Computed values

compound	symmetry	case	lab value	method	remark	volume [Å³/atom]
trigonal ordered Ge<sub>1.5</sub>Si<sub>0.5</sub>C	P3m1	under 8 GPa pressure	-	DFT-PBEsol	-	15
tetragonal SnZr<sub>2</sub>Pb<sub>3</sub>O<sub>9</sub>	P4mm	-	-	DFT-PBEsol	-	14
orthorhombic Ta<sub>2</sub>SrNaO<sub>6</sub>	Cmmm	+1% isotropic strain within the (001) plane	-	LAK	-	13
rhombohedral Cd<sub>3</sub>SSe<sub>2</sub>	R3	-	-	DFT-PBEsol	-	27
orthorhombic nickel monosilicide	Pnma	uniaxial strain ε = -0.5% along [010]	unstrained NiSi (Pnma): volume = 12.15 Å³/atom (diffraction)	AM05	-	12
rhombohedral FePSe<sub>3</sub>	R-3	-3.6% isotropic strain within the (0001) plane	unstrained FePSe3 (R3): volume = 22.43 Å³/atom (diffraction)	PBE+D3(BJ)	doubtful	19
rhombohedral Ti<sub>2</sub>NiCoO<sub>6</sub>	R3	uniaxial strain ε = +2.4% along [0001]	-	PET-OMat-S (machine-learned potential)	not the ground state	11
AlGa3O6	R3	+3% biaxial strain in the (0001) plane	-	PET-OMat-S (machine-learned potential)	-	10
trigonal ordered CdS<sub>0.75</sub>Se<sub>0.25</sub>	P3m1	-	-	revPBE+D3	-	26
cubic FePt (iron platinum)	Pm-3m	-	FePt (P4/mmm): volume = 13.80 Å³/atom (diffraction)	PET-OMat-S (machine-learned potential)	not the ground state	14
trigonal ordered ZnSe<sub>0.5</sub>Te<sub>0.5</sub>	P3m1	-	-	MACE-MPA-0 (machine-learned potential)	-	27
Sc	Fm-3m	-	volume = 23.41 Å³/atom (diffraction)	revPBE	-	25
hexagonal NbC (niobium carbide)	P6<sub>3</sub>/mmc	-	NbC (Fm-3m): volume = 11.16 Å³/atom (diffraction)	PET-OMAD-S (machine-learned potential)	-	13
tetragonal Hf<sub>3</sub>La<sub>2</sub>Li<sub>2</sub>Se<sub>10</sub>	I4/mmm	under 4 GPa pressure	-	DFT-PBEsol	-	22
hexagonal TiS (titanium monosulfide)	P6<sub>3</sub>mc	-	TiS (R-3m): volume = 14.86 Å³/atom (diffraction)	DFT-PBEsol	-	18
cubic HgPd<sub>3</sub>C	Pm-3m	-	-	DFT-r2SCAN	-	15